Simulation summary

According to r2SCAN, Sr3Tc4O12 in Im-3m, cubic has a total magnetic moment per atom of 0.00 μB/atom.

At the HSE06 level, Pd4Zn3 in R-3 shows a computed bandgap energy of 0.00 eV.

According to r2SCAN+rVV10, Cu4OI2 in Cmme, orthorhombic has a total magnetic moment per atom of 0.00 μB/atom.

According to r2SCAN+rVV10, CuGa2RhS5 in R3m has a total magnetic moment per atom of 0.00 μB/atom.

At the r2SCAN+U level, CuO in P42/mmc, tetragonal shows a volume of 10.8 Å^3/atom. Measurements on CuO (C2/c) find a volume of 10.13 Å³/atom (diffraction).

At the r2SCAN level, TiFeGe in Pnma, orthorhombic shows a bulk modulus of 142 GPa.

At the r2SCAN level, FeTa3N6 in Cm, monoclinic shows a ρ_calc of 9.22 g/cm3, an energy above the convex hull of competing phases of 64 meV per atom, an energy of cohesion of 6.71 eV per atom and a N(E_F) of 0.05 per eV per atom.

According to r2SCAN, Ca2PdTe in Cmcm, orthorhombic has a total magnetic moment per atom of 0.00 μB/atom.